1. (110) antifluorite dimagnesium plumbide surface, slab thickness = 4.9 Å: r²SCAN theoretical energy band gap 0.49 eV
2. ordered YAl0.5Ga0.5O3 (R-3): GW (G0W0@PBE) theoretical energy band gap 6.88 eV
3. Na3Ag2F5 (Immm): HSE06@PBE theoretical energy band gap 2.83 eV
4. (11-20) Al2NP surface (P3m1), slab thickness = 3.5 Å: HSE theoretical energy band gap 3.55 eV
5. ordered Sc0.5Al0.5N (P4/mmm): GGA-PBEsol theoretical energy band gap 0.58 eV
6. (0001) InAlTe3 surface (R-3), slab thickness = 6.5 Å: GGA-PBEsol theoretical energy band gap 0.34 eV
7. magnesium tetrahydroaluminate (P-3m1), two-dimensional (2D) nanosheet, 2-layer slab: PBE+D3(BJ) theoretical energy band gap 4.58 eV
8. Mg4AsBrCl4 (Amm2): GGA-PBEsol theoretical energy band gap 2.32 eV
9. Al3As2Sb (P3m1), (11-20) surface, 6.2 Å film: HSE06@PBE theoretical energy band gap 0.66 eV
10. Tl2BiSbSe4 (C2/m), (010) surface, 4.2 Å film: LDA theoretical energy band gap 1.43 eV
11. MgCdTe2 (R3m), (11-20) surface, 9.2 Å film: HSE06@PBE theoretical energy band gap 2.60 eV
12. Mg3ZnO4 (R-3m): vdW-DF-cx theoretical energy band gap 3.43 eV
13. Ge2CO2 (I-4m2): HSE06@PBE theoretical energy band gap 2.74 eV
14. mercuric selenide, film, in (110) orientation,, around 9 angstroms thick, outermost selenium swapped out for sulfur: GGA-PBEsol theoretical energy band gap 0.55 eV
15. (11-20) ordered Sn0.25Si0.75 surface (P3m1), 8.0 Å thick hydrogen-passivated film: HSE theoretical energy band gap 2.21 eV
16. 2H-tungsten disulphide, two-dimensional (2D) nanosheet, 2-layer slab: PBE0@PBE theoretical energy band gap 2.65 eV [lab value: WS2 (P63/mmc): optical gap = 2.09 eV (nanostructure, 1 layer, 5 K, photoluminescence)]
17. Li2ScBiS4 (C2/m): HSEsol theoretical energy band gap 2.45 eV
18. GeBiSbTe4 (R3m): HSE (remark: doubtful: the step to a band edge, which was taken from another method's bands, may not hold here) theoretical energy band gap 0.35 eV [lab value: GeBiSbTe4 (trigonal, R-3m): band gap = 0.2 eV]
19. ordered Ta0.5Nb0.5, film, in (100) orientation,, parent-cubic {100} orientation, thickness of about 10 Å, with replacement of the outermost niobium by titanium: GGA-PBEsol theoretical energy band gap 0.00 eV
20. vanadium digermanide (P6222): LDA theoretical energy band gap 0.00 eV
21. Mo (Im-3m), (110) surface, 6.7 Å film: LDA theoretical energy band gap 0.00 eV [lab value: bulk Mo (Im-3m): band gap = 0 eV (a metal, no gap)]
22. (001) W2Re surface (Fmmm), slab thickness = 19.9 Å: GGA-PBEsol theoretical energy band gap 0.00 eV
23. B2 MgSc (Pm-3m): RPBE theoretical energy band gap 0.00 eV
24. (010) Nb3CN2 surface (Amm2), slab thickness = 18.3 Å: GGA-PBEsol theoretical energy band gap 0.00 eV